Simulation summary

1. Cs2Au2TeSe (C2/m), 2 + 2 superlattice: PET-OMAD-S (machine-learned potential) heat of formation -0.65 eV atom⁻¹
2. Ni2SnTe2, 2D form, two monolayers stacked with a 180° twist, tellurium above nickel: r2SCAN+D3(BJ) work function 5.01 eV
3. ZnSnO3, 2D form, bilayer, parallel stacking, O above subsurface O: LDA (remark: doubtful) work function 5.78 eV
4. Rb2MnBr2Cl2 (#139), superlattice with a 1 + 1 repeat: HSE06 (remark: not the ground state) net spin moment 0.71 μ_B/atom
5. rock-salt InN (Fm-3m): PBEsol volume per atom 12.5 Å³/atom; vs measured: InN (P63mc): volume 15.39 Å³/atom (diffraction)
6. CdI2-type ZrTe2: r2SCAN+D3(BJ)+SOC density of electronic states g(E) within roughly 0.4 eV on either side of the Fermi level 0.285 states/eV per atom
7. Hf2Ir3Ni3 (#47): r2SCAN density of electronic states g(E) within roughly 0.4 eV on either side of the Fermi level 0.729 states/eV per atom
8. LaGaTe2 (Pmn21): PBEsol volume per atom 28.3 Å³/atom
9. NbMoIr2Co4 (#6), superlattice with a 1 + 1 repeat: PBEsol+DMFT maximum dynamically screened moment of a d shell in the paramagnetic state 0.333 μB, highest instantaneous on-site magnetic moment of the d electrons 1.772 μB, mass enhancement m*/m 1.496
10. ZrTiSi (#129), superlattice with a 1 + 1 repeat: HSE06 bulk modulus 122 GPa
11. PbSe2 (#140): HSE06 calculated energy band gap 0.21 eV
12. IrPtSi2 (Pmc21), 3 + 3 superlattice: HSE06 calculated energy band gap 0.00 eV